Calculations on V4AuSnC2 in P-6m2 with r2SCAN+SOC yield a cell volume per atom of 12.8 Å³ per atom.
With LAK, we obtain for trigonal GaAlNP in P3m1 a cell volume per atom of 15.8 Å³ per atom.
Calculations on orthorhombic K2AgSb in Cmcm with GAM yield a cell volume per atom of 37.3 Å³ per atom. As measured, K2AgSb (C2221) has a volume of 33.97 Å³/atom (diffraction).
With hybrid DFT (HSE06), we obtain for RbK5P2 in P3m1 a cell volume per atom of 36.2 Å³ per atom.
With optB88-vdW, we obtain for WGe2 in I4/mmm (-1% uniaxial strain along [110]) a cell volume per atom of 15.8 Å³ per atom.
Calculations on Cd4SSe3 in R3m (+1% biaxial strain in the (0001) plane) with hybrid DFT (HSE06) yield a cell volume per atom of 28.4 Å³ per atom.
With hybrid DFT (HSE06), we obtain for KLaSeTe in R3m a cell volume per atom of 35.7 Å³ per atom.
Calculations on orthorhombic InGaO3 in Cmc2_1 with SCAN+rVV10 yield a cell volume per atom of 12.2 Å³ per atom. When InGaO3 (P63/mmc) is measured, the volume is 11.42 Å³/atom (diffraction).
Calculations on orthorhombic InGa3Sb3As in Pmm2 with DFT (r2SCAN) yield a cell volume per atom of 28.7 Å³ per atom.
Calculations on monoclinic Ca2Co2Ge2C in C2/m with HSE12s yield a cell volume per atom of 16.7 Å³ per atom.
With DFT-PBEsol, we obtain for tetragonal MnCo5P in P4/mmm a cell volume per atom of 10.5 Å³ per atom.
With DFT-PBEsol, we obtain for monoclinic RbLiZnO2 in C2/m a cell volume per atom of 13.5 Å³ per atom.
With optB86b-vdW, we obtain for hexagonal Mg2CdBN3 in P6_3/mmc a cell volume per atom of 13.8 Å³ per atom.
With DFT (LDA), we obtain for monoclinic scandium sesquisulfide in C2/m a cell volume per atom of 19.9 Å³ per atom.
With DFT (LDA), we obtain for hexagonal NiCuAl2 in P-6m2 a cell volume per atom of 12.3 Å³ per atom.
Calculations on rhombohedral MgZnO2 in R3m (P = 10 GPa) with rigid-ion Morse (force field) yield a cell volume per atom of 11.2 Å³ per atom.
Calculations on tetragonal ZrRh2Ga in I4/mmm with DFT (r2SCAN) yield a cell volume per atom of 15.5 Å³ per atom.
Calculations on tetragonal Mg6ZnO7 in I4/mmm with rigid-ion Morse (force field) yield a cell volume per atom of 9.5 Å³ per atom.
Calculations on monoclinic CsRbH2S2 in Pm with MACE-MPA-0 (machine-learned potential) yield a cell volume per atom of 29.9 Å³ per atom.
With rVV10, we obtain for trigonal Sn2SSeTe2 in P3m1 a cell volume per atom of 28.9 Å³ per atom.
Calculations on monoclinic Cu2HgGeSSe3 in Cm with hybrid DFT (HSE06) yield a cell volume per atom of 22.6 Å³ per atom.
With hybrid DFT (HSE06), we obtain for delafossite PdCoO2 in R-3m a cell volume per atom of 10.2 Å³ per atom.
Calculations on orthorhombic Ba2CdS3 in Immm with DFT-PBEsol yield a cell volume per atom of 27.5 Å³ per atom. Experimentally, Ba2CdS3 (Pnma) has a volume of 27.77 Å³/atom (diffraction).
Calculations on rhombohedral CdGa4Bi4O in R3m with hybrid DFT (HSE06) yield a cell volume per atom of 29.0 Å³ per atom.
Calculations on monoclinic Sn2SSe in C2/m with DFT (r2SCAN) yield a cell volume per atom of 25.9 Å³ per atom.
Calculations on trigonal Pd2In3 in P-3m1 with DFT (LDA) yield a cell volume per atom of 19.1 Å³ per atom.
With PET-OMAD-S (machine-learned potential), we obtain for monoclinic Cs2TiCl4Br2 in C2/m a cell volume per atom of 30.4 Å³ per atom.
With revPBE0, we obtain for monoclinic strontium orthostannate in P2_1/m a cell volume per atom of 18.5 Å³ per atom.
Calculations on monoclinic Sc3Tl2InTe6 in C2/m with DFT (LDA) yield a cell volume per atom of 28.4 Å³ per atom.
With SG4, we obtain for orthorhombic Nb6MoW3 in Amm2 a cell volume per atom of 16.7 Å³ per atom.
With DFT-PBEsol, we obtain for cubic BeZn3S4 in P-43m (+0.8% uniaxial deformation along [001]) a cell volume per atom of 17.9 Å³ per atom.
With r2SCAN+D3(BJ), we obtain for tetragonal TaPt in P4/nmm (under biaxial strain of +1.5% in the (100) plane) a cell volume per atom of 16.7 Å³ per atom.